Computed values

Calculations on the (101) surface of Y4ZnAl in P4/mmm (10.1 Å film) with mBEEF yield an electronic density of states near the Fermi level (within about 0.2 eV) of 1.171 states/eV per atom. With PBEsol, we obtain for YPd$_{6}$Sb$_{4}$ in P-6m2 an electronic density of states near the Fermi level (within about 0.4 eV) of 0.440 states/eV per atom. With HSE06, we obtain for the (110) V$_{2}$MoCr surface in Fm-3m (6.3 Å thick) an electronic density of states near the Fermi level (within about 0.2 eV) of 0.897 states/eV per atom. With r2SCAN, we obtain for a neutral Nb interstitial in monoclinic ferric niobate in P2/c (24 atoms per supercell) (remark: doubtful: a label or description may not fit the structure that was computed) a largest displacement magnitude among host-lattice atoms of 2.323 Å. Calculations on the (001) MgTbNi surface in Cmcm (5.9 Å thick) with SevenNet-0 (machine-learned potential) yield a γ$_{surf}$ of 0.90 J m-2. Calculations on substitutional Se on the Cd site in orthorhombic dicadmium stannate (1 out of 8) with TASK yield a calculated largest eigenvalue gap in the neighborhood of the Fermi level of 1.445 eV and a calculated highest occupied to lowest unoccupied eigenvalue gap of 0.474 eV. Calculations on substitutional Fe on the Mn site (site 1 of 2) in Mn$_{4}$AuC$_{2}$As in P-6m2 (1 out of 16) with PBEsol yield an electronic density of states near the Fermi level (within about 0.4 eV) of 0.575 states/eV per atom, a spin polarization near the Fermi level of -26.72 %, a total magnetization of the cell of 31.41 Bohr magnetons and a largest local magnetic moment (spin contribution) of 2.227 Bohr magnetons. With HSE06, we obtain for LiCaSb in Pnma an absorption edge at α = 10 μm⁻¹ of 2.305 eV, a reflectance at 589 nm of 36.19 %, a RI at 589 nm of 4.009, an absorption index k at 589 nm of 0.207, a RI at 193 nm of 1.100 and an absorption index k at 193 nm of 2.132. Calculations on the (001) La$_{2}$WN$_{4}$ surface in Fddd (16.4 Å thick) with HSE06 yield an IP of 5.57 eV. With r2SCAN, we obtain for Cu$_{2}$SiSe$_{3}$ in Cc a mean atomic volume of 20.7 Å^3/atom. With LAK, we obtain for Ag$_{3}$SbO$_{4}$ in P-43n an electronic density of states near the Fermi level (within about 0.4 eV) of 0.374 states/eV per atom. Calculations on MgZrRhIn in F-43m with PET-MAD-S 1.6 (machine-learned potential) (remark: without LO-TO splitting) yield a highest-frequency Γ mode without LO–TO splitting of 280 1/cm. With HSE06, we obtain for MgVO$_{3}$ in Cmcm (remark: doubtful) a calculated largest eigenvalue gap in the neighborhood of the Fermi level of 4.037 eV. With vdW-DF-cx, we obtain for a neutral vacancy on the Cd sublattice (site 1 of 4) in Cd$_{4}$SnS$_{4}$Se in R3m (30-atom supercell, referenced to the pure elements) (remark: doubtful: it includes the strain energy of another functional's geometry) a defect formation enthalpy ΔH$_{f}$ of 1.22 eV. With r2SCAN+D3(BJ), we obtain for V$_{7}$Al in R-3m an electronic density of states near the Fermi level (within about 0.4 eV) of 1.258 states/eV per atom. With HISS, we obtain for C substituting for S (2-fold site) in stibnite Sb2S3 in Pnma (1 in 24) (remark: doubtful: the moment doesn't fit the electron count, so bands are partly filled on this k-mesh) a calculated largest eigenvalue gap in the neighborhood of the Fermi level of 0.655 eV, a calculated highest occupied to lowest unoccupied eigenvalue gap of 0.000 eV, a total magnetization of the cell of 1.5 Bohr magnetons and a largest local magnetic moment (spin contribution) of 0.642 Bohr magnetons. Measurements on undoped Sb2S3 (orthorhombic stibnite, Pnma) find a band gap of 1.7 eV (single crystal, optical absorption). With HSE06, we obtain for Al substituting for Mn in BaSrMnO4 in I4mm (1 in 4) a calculated largest eigenvalue gap in the neighborhood of the Fermi level of 1.683 eV, a calculated highest occupied to lowest unoccupied eigenvalue gap of 0.249 eV, a total magnetization of the cell of 2 Bohr magnetons and a largest local magnetic moment (spin contribution) of 2.744 Bohr magnetons. With PET-MAD-S 1.6 (machine-learned potential), we obtain for PbGe8C in Cm a mean atomic volume of 22.3 Å^3/atom. Calculations on a neutral vacancy on the Te sublattice (site 5 of 6) in MgCdZn$_{4}$Te$_{6}$ in Pmm2 (24 atoms per supercell) with GAM yield a calculated largest eigenvalue gap in the neighborhood of the Fermi level of 1.245 eV and a calculated highest occupied to lowest unoccupied eigenvalue gap of 1.245 eV. Calculations on substitutional Cl on the O site in zircon-type gadolinium orthovanadate (1 out of 24) with B3LYP yield a calculated highest occupied to lowest unoccupied eigenvalue gap of 2.797 eV, a total magnetization of the cell of 43 Bohr magnetons and a largest local magnetic moment (spin contribution) of 6.944 Bohr magnetons. Calculations on the (110) La$_{4}$Sc surface in I4/mmm (7.7 Å thick) with r2SCAN+SOC yield a γ$_{surf}$ of 0.81 J m-2. Calculations on the (001) surface of BaAgSi in P213 (6.8 Å film) with TASK (remark: doubtful) yield an electronic density of states near the Fermi level (within about 0.2 eV) of 0.376 states/eV per atom. With PBEsol, we obtain for Pb substituting for Si in YRe4Si2 in P42/mnm (1 in 8) a substitution energy of 4.04 eV. Calculations on Pd3Ag2Sn in Cmmm with MGGAC yield an electronic density of states near the Fermi level (within about 0.2 eV) of 0.252 states/eV per atom. Calculations on substitutional Ge on the In site (site 1 of 3) in IrIn$_{6}$ in P4/mmm (1 out of 24) with r2SCAN+SOC yield an electronic density of states near the Fermi level (within about 0.4 eV) of 0.392 states/eV per atom. With LDA, we obtain for KFeAgF6 in C2 a largest local magnetic moment (spin contribution) of 4.149 Bohr magnetons. With LDA, we obtain for S substituting for N (site 3 of 7) in ScGa3Al3N7 in Cm (1 in 21) (remark: doubtful: it includes the strain energy of another functional's geometry) a substitution energy of 2.74 eV. With r2SCAN+SOC, we obtain for PdCuZnAl in F-43m a mean atomic volume of 13.4 Å^3/atom. Calculations on substitutional P on the Se site in Cd$_{3}$SeTe$_{2}$ in Cc (1 out of 6) with HSE06 yield a substitution energy of 2.46 eV. With HSE06, we obtain for Hf$_{2}$N$_{2}$O in I4/mmm a cell length a of 3.971 Å, a unit-cell parameter c of 10.82 Å, a mass density of 7.800 g/cc, a ⟨d$_{NN}$⟩ of 2.013 Å and a mean bond length at the Hf site for 5-fold coordination of 2.091 Å. Calculations on Mo substituting for Nb in LiNbO2 in R3m (1 in 13) with PBEsol yield a substitution energy of 3.02 eV. With r2SCAN, we obtain for the (110) surface of BaCaCdPAs in Cmc21 (12.7 Å film) a ⟨d$_{NN}$⟩ of 2.768 Å, an extent of the slab's atomic coordinates along the surface normal of 11.90 Å and a minimum atomic pair distance r$_{min}$ of 2.533 Å.